First-principles data

compound & space group & system & theory & V/N [Å³ per atom] & experiment \\
\hline
Ti₆Nb₃FeRu₂ & Cmmm, no. 65 & - & MACE-MPA-0 (machine-learned potential) & 15.8 & - \\
Sr₄Hg₃Ga & Pmm2, no. 25 & - & r2SCAN meta-GGA & 32.7 & - \\
CaPb₂SnTe₃S & Pm, no. 6 & - & r2SCAN meta-GGA & 32.3 & - \\
Ga5Al2Sb7 & I-4m2 & -1.2% uniaxial strain along [001] & r2SCAN meta-GGA & 28.9 & - \\
B₅AlN₄P₂ & R3, no. 146 & - & GGA-PBEsol & 8.8 & - \\
SnPt₃Te₈ & P2/m, no. 10 & -4.5% (010) biaxial strain & r2SCAN meta-GGA & 26.1 & - \\
MoRu₅ & Cmmm, no. 65 & under 6 GPa & vdW-DF2 & 14.9 & - \\
BiO2 & C2/c & - & GGA-PBEsol & 14.1 & volume = 13.98 Å³/atom (diffraction) \\